| compound | space group | case | theory | remark | result | lab value |
|---|---|---|---|---|---|---|
| Co7Ge2Si2 | P-6m2 | Ge_{i}^{×} defect, 33-atom cell | PBEsol | - | density of states within about 0.4 eV of the Fermi energy 0.992 states/eV per atom; largest atomic spin magnetic moment 0.000 μ_B | - |
| wolframite-type ScTaO4 | - | (1 1 0) surface plane, 11.0 Å film | HSE03 | - | electron affinity 2.7 eV | - |
| SrAgCu2 | R3m | (11-20) surface plane, 4.3 Å film | r2SCAN | - | mean NN distance 2.604 Å; separation of the film's two opposite outermost atomic planes 2.477 Å; shortest interatomic distance 2.361 Å | - |
| CuSiO3 | Pmma | Nb_{Si} defect, 25% Nb | rVV10 | not the ground state | net spin magnetization integrated over the cell 3 μ_B; largest atomic spin magnetic moment 0.514 μ_B | - |
| IrCo2AgAl4 | R-3m | (11-20) surface plane, 8.4 Å film | r2SCAN | - | density of states within about 0.2 eV of the Fermi energy 0.481 states/eV per atom | - |
| Sc8TaSbS4 | Amm2 | - | PET-MAD-S 1.6 (machine-learned potential) | - | Debye temperature from elastic constants 373.4 K | - |
| Ti2Nb4N3 | Cm | Hf_{Nb} defect (site 3 of 3), 1 in 12 | r2SCAN | - | energy of substitution -0.2 eV | - |
| AlSiO3 | - | (10-10) film, about 8 Å thick (on the ordered crystal's own axes), with Te for the outermost O | optB88-vdW | - | electron affinity 3.0 eV | - |
| ScMnPt2 | P4/mmm | - | r2SCAN | - | lattice parameter a 4.119 Å; c 3.742 Å | - |
| CaC2-type BaO2 | - | Al_{O} defect, 1 in 32 | SCAN+rVV10 | doubtful: it includes the strain energy of another functional's geometry | energy of substitution 4.9 eV | - |
| lacunar spinel V4GeSe8 | F-43m | - | PBEsol | - | lattice parameter a 10.04 Å; density 5.966 g/cm^3; mean NN distance 2.409 Å; shortest interatomic distance 2.399 Å | a = 10.159 Å (300 K, X-ray powder diffraction), density 5.787 g/cm³ (cubic, calculated from X-ray cell) |
| Co6GaAl5 | Cmmm | (0 1 0) surface plane, 18.0 Å film | LDA | doubtful: it includes the strain energy of another functional's geometry | surface energy per unit area 2.5 J m-2 | - |